{"compound": "orthorhombic BaZnOS (barium zinc oxysulfide)", "space_group": "Cmcm", "method": "r2SCAN", "cohesion energy [eV atom⁻¹]": 4.36}
{"compound": "monoclinic ClNbO8Pb2Se2", "space_group": "P21", "system": "on the r2SCAN structure", "method": "HISS", "calculated smallest valence-to-conduction band separation at the same k-point [eV]": 4.34}
{"compound": "antifluorite potassium sulphide", "system": "on the r2SCAN+rVV10 structure", "method": "B3LYP", "calculated smallest valence-to-conduction band separation at the same k-point [eV]": 3.93}
{"compound": "LiCa3OsO6", "space_group": "R-3c", "method": "PBE+D3", "remark": "in its own antiferromagnetic order", "magnetization M [μB/atom]": 0.00}
{"compound": "alpha-strontium", "experiment": "bulk modulus = 12 GPa", "method": "PBE", "incompressibility [GPa]": 11}
{"compound": "yttrium aluminum garnet (Y3Al5O12)", "method": "r²SCAN0", "remark": "the highest of several", "LO phonon frequency at Γ [cm-1]": 882}
{"compound": "Cs3Sb2I9", "space_group": "P-3m1", "experiment": "a = 8.407, c = 10.399 Å (layered polymorph, 300 K, powder XRD)", "method": "HSE06+D3", "a-axis lattice constant [angstrom]": 8.284, "c [angstrom]": 10.233}
{"compound": "RhPb", "space_group": "P6/mmm", "experiment": "a = 5.678, c = 4.428 Å (CoSn type, X-ray diffraction)", "method": "r²SCANh", "a-axis lattice constant [angstrom]": 5.683, "c [angstrom]": 4.445}
{"compound": "AlSb", "space_group": "F-43m", "experiment": "highest zone-centre phonon = 319 cm⁻¹ (infrared reststrahlen reflectivity)", "method": "r²SCAN+rVV10", "remark": "without LO-TO splitting", "highest phonon wavenumber at q = 0 (without LO–TO splitting) [cm-1]": 317}
{"compound": "monoclinic V6O13 (hexavanadium tridecaoxide)", "space_group": "C2/m", "experiment": "a = 11.922, b = 3.68, c = 10.138 Å (on the paper's own axes)", "method": "PBE+U", "a-axis lattice constant [angstrom]": 12.052, "length of lattice vector b [angstrom]": 3.695, "c [angstrom]": 10.273, "unit cell parameter beta [°]": 100.87}
{"compound": "tetragonal sodium thioantimonate", "space_group": "P-421c", "method": "revPBE", "highest Γ phonon frequency (with NAC) [cm-1]": 378}
{"compound": "GdIn3", "space_group": "Pm-3m", "method": "PBE", "enthalpy of formation [eV atom⁻¹]": -0.44}
{"compound": "zinc-blende gallium(III) arsenide", "experiment": "band gap = 1.42 eV (300 K, bulk)", "method": "HSE06+D3", "calculated Eg [eV]": 1.61}
{"compound": "Zn3As2", "space_group": "P42/nmc", "system": "on the r2SCAN structure", "experiment": "Zn3As2 (α): band gap = 0.93 eV (298 K)", "method": "HSE06", "calculated Eg [eV]": 0.62}
{"compound": "hcp lutetium", "experiment": "C33 = 80.86 GPa (single crystal, ultrasonic), C44 = 26.8 GPa (295 K, measured values compiled by Hearmon), C66 = 28.5 GPa (hcp, single crystal, 147.4 K)", "method": "vdW-DF3-opt2", "elastic stiffness coefficient c33 [GPa]": 102, "elastic stiffness coefficient c44 [GPa]": 33.0, "elastic stiffness coefficient c66 [GPa]": 34.0}
{"compound": "cubic HgCr2S4 (mercury chromium sulfide)", "space_group": "Fd-3m", "method": "PBE", "enthalpy of formation [eV atom⁻¹]": -0.58}
{"compound": "wurtz-stannite AgCd2GaS4", "experiment": "a = 8.139, b = 6.939, c = 6.601 Å (293 K, diffraction, on the paper's own axes)", "method": "revPBE+D3", "a-axis lattice constant [angstrom]": 8.096, "length of lattice vector b [angstrom]": 6.863, "c [angstrom]": 6.604}
{"compound": "omeiite (OsAs2)", "space_group": "Pnnm", "method": "B3LYP", "calculated smallest valence-to-conduction band separation at the same k-point [eV]": 1.92}
{"compound": "cubic LiF (lithium fluoride)", "space_group": "Fm-3m", "experiment": "zone-centre TO phonon = 306 cm⁻¹ (295 K, main mode of two-oscillator fit, infrared reflectivity oscillator fit)", "method": "vdW-DF-cx", "zone-center TO phonon frequency [cm-1]": 313}
{"compound": "hercynite (iron(II) aluminate)", "method": "revTPSS", "m_spin(Fe) [μ_B]": 3.17}
{"compound": "tetragonal PdSn2", "space_group": "I41/acd", "experiment": "a = 6.49, c = 24.39 Å (low-temperature, tI48)", "method": "r²SCANh", "a-axis lattice constant [angstrom]": 6.543, "c [angstrom]": 24.220}
{"compound": "orthorhombic Ag2I3O11V", "space_group": "Pbca", "system": "on the r2SCAN+rVV10 structure", "method": "LAK", "calculated Eg [eV]": 1.01}
{"compound": "CsCl-type cesium bromide", "experiment": "electronic permittivity = 2.83", "method": "HSE06", "optical dielectric constant": 2.80}
{"compound": "corundum-type titanium sesquioxide", "experiment": "formation enthalpy = -1520.8 kJ/mol, or -3.1525 eV/atom (298 K)", "method": "r2SCAN", "enthalpy of formation [eV atom⁻¹]": -3.18}
{"compound": "Be3Mn4Si3O12S", "space_group": "P-43n", "method": "r²SCANh", "m_spin(Mn) [μ_B]": 4.09}
{"compound": "tetragonal Hf3Si2", "space_group": "P4/mbm", "experiment": "a = 7 Å (U3Si2 type)", "method": "PBE0", "a-axis lattice constant [angstrom]": 7.006, "c [angstrom]": 3.678}
{"compound": "ZrGeO4", "space_group": "I41/a", "experiment": "a = 4.87, c = 10.57 Å (scheelite type)", "method": "vdW-DF2", "a-axis lattice constant [angstrom]": 4.992, "c [angstrom]": 10.912}
{"compound": "alpha-BeCl2", "space_group": "Ibam", "experiment": "volume = 22.58 Å³/atom (diffraction)", "method": "r²SCAN-L", "average volume per atom [Å³/atom]": 22.9}
{"compound": "cubic Li2O (lithia)", "space_group": "Fm-3m", "experiment": "Young's modulus = 140 GPa (ceramic), C11 = 202 GPa (300 K, inelastic neutron scattering), C12 = 21.5 GPa (300 K, inelastic neutron scattering)", "method": "r2SCAN", "polycrystalline shear modulus G [GPa]": 74.4, "isotropic modulus of elasticity E [GPa]": 173, "polycrystalline Poisson's ratio ν": 0.160, "elastic stiffness coefficient c11 [GPa]": 217, "elastic stiffness coefficient c12 [GPa]": 18.8, "elastic stiffness coefficient c13 [GPa]": 18.8}
{"compound": "Tl2S", "space_group": "R3", "experiment": "Tl2S (R-3): formation enthalpy = -22.7 kcal/mol (298 K)", "method": "HSEsol", "enthalpy of formation [eV atom⁻¹]": -0.34}
{"compound": "SmAlO3", "space_group": "Pnma", "experiment": "a = 5.29, b = 7.474, c = 5.291 Å (diffraction, on the paper's own axes)", "method": "r²SCANh", "a-axis lattice constant [angstrom]": 5.279, "length of lattice vector b [angstrom]": 7.450, "c [angstrom]": 5.273}
{"compound": "hexagonal As2In2Sr", "space_group": "P63/mmc", "method": "rVV10", "enthalpy of formation [eV atom⁻¹]": -0.61}